Computed values

- orthorhombic WVSi2 (space group Pmm2): PET-OMAD-S (machine-learned potential) formation energy -0.25 eV/atom
- ScTeCl, sheet, +3.6% uniaxial strain in its plane, at right angles to a shortest lattice vector: DFT (LDA) (remark: without LO-TO splitting) highest zone-center phonon frequency 454 cm-1
- alpha-sodium metaaluminate (space group R-3m): DFT (r2SCAN) volume 9.4 Å³/atom
- half-Heusler HfPtGe: DFT-PBE (remark: doubtful) mean electron effective mass 0.26 m_e
- SbB2N3 (space group Cmc21): DFT-PBE theoretical band gap 0.00 eV
- rhombohedral Cd2Hg5Se7 (space group R3m): WC volume 29.5 Å³/atom
- trigonal W4S3Se5 (space group P3m1), P3m1 order with 10% unlike pairs: PET-OMAD-S+D3(BJ) (machine-learned potential) formation energy -0.73 eV/atom
- trigonal Zn2SSe (space group P3m1), -3.6% biaxial strain in the (0001) plane: DFT-PBEsol mean electron effective mass 0.14 m_e
- orthorhombic InSbPAs (space group Pmm2): PET-OMat-S (machine-learned potential) (remark: without LO-TO splitting) highest zone-center phonon frequency 239 cm-1
- molybdenum(IV) sulfide (MoS2), sheet, +1.5% uniaxial strain along a shortest lattice vector: DFT-PBEsol hole mass (harmonic mean over directions) 2.523 m_e, energy relative to the unstrained cell 2.647 meV/atom, uniaxial stress, positive in tension 1.936 N/m
- hexagonal Hf5ZrN6 (space group P-62m), +1.5% uniaxial strain along [0001]: DFT-PBE density of states within about 0.4 eV of the Fermi level 0.283 states/eV per atom, energy relative to the unstrained cell 3.962 meV/atom, uniaxial stress, positive in tension 7.040 GPa
- rhombohedral RuNiSi4 (space group R-3m), at 12 GPa: AM05 volume 13.0 Å³/atom
- tetragonal manganese nickel nitride (Mn3NiN) (space group P-4m2): AM05 (remark: doubtful: it includes the strain energy of another functional's geometry) formation energy -0.28 eV/atom
- In3Al2As5 (space group R3m), +2% biaxial strain in the (0001) plane: DFT (r2SCAN) strain normal to the (0001) plane -1.042 %
- cubic perovskite lead metastannate: GW (G0W0@LDA) theoretical band gap 2.45 eV; vs expt.: PbSnO3 (Fd-3m): band gap = 2.8 eV (powder, UV-vis diffuse reflectance)
- orthorhombic AgCu2Al (space group Imm2): EAM (force field) volume 14.7 Å³/atom
- monoclinic Hf3Ti5Si8 (space group Pm), +0.5% biaxial strain in the (001) plane: DFT-PBE energy relative to the unstrained cell 0.648 meV/atom, mean in-plane stress, positive in tension 1.528 GPa
- monoclinic W3TaSe3Te5 (space group Pm): PET-OMat-S (machine-learned potential) (remark: doubtful: it includes the strain energy of another functional's geometry) formation energy -0.27 eV/atom
- GeSiO4 (space group C2), +0.75% uniaxial strain along [100]: DFT-PBE lattice constant a 9.110 Å, lattice constant b 5.034 Å, lattice constant c 9.066 Å, density 2.852 g/cm³, mean distance to the nearest neighbour 1.678 Å, shortest distance from Si to its first shell of neighbours 1.645 Å
- HfMn6Sn6 (space group P6/mmm), -1.5% biaxial strain in the (0001) plane: DFT-PBE volume 17.0 Å³/atom
- trigonal TaSiGe2 (space group P3m1): DFT-PBE (remark: doubtful: it includes the strain energy of another functional's geometry) formation energy 0.61 eV/atom
- hexagonal TiSiC2 (space group P63mc), +1.5% biaxial strain in the (0001) plane: mBJ mean electron effective mass 0.44 m_e
- tetragonal FeCo3PtNi3 (space group P4mm), -1% uniaxial strain along [001]: EAM (force field) volume 11.3 Å³/atom
- WMoSe4, sheet, +1.2% uniaxial strain in its plane, at right angles to a shortest lattice vector: DFT-PBE ionization energy 5.14 eV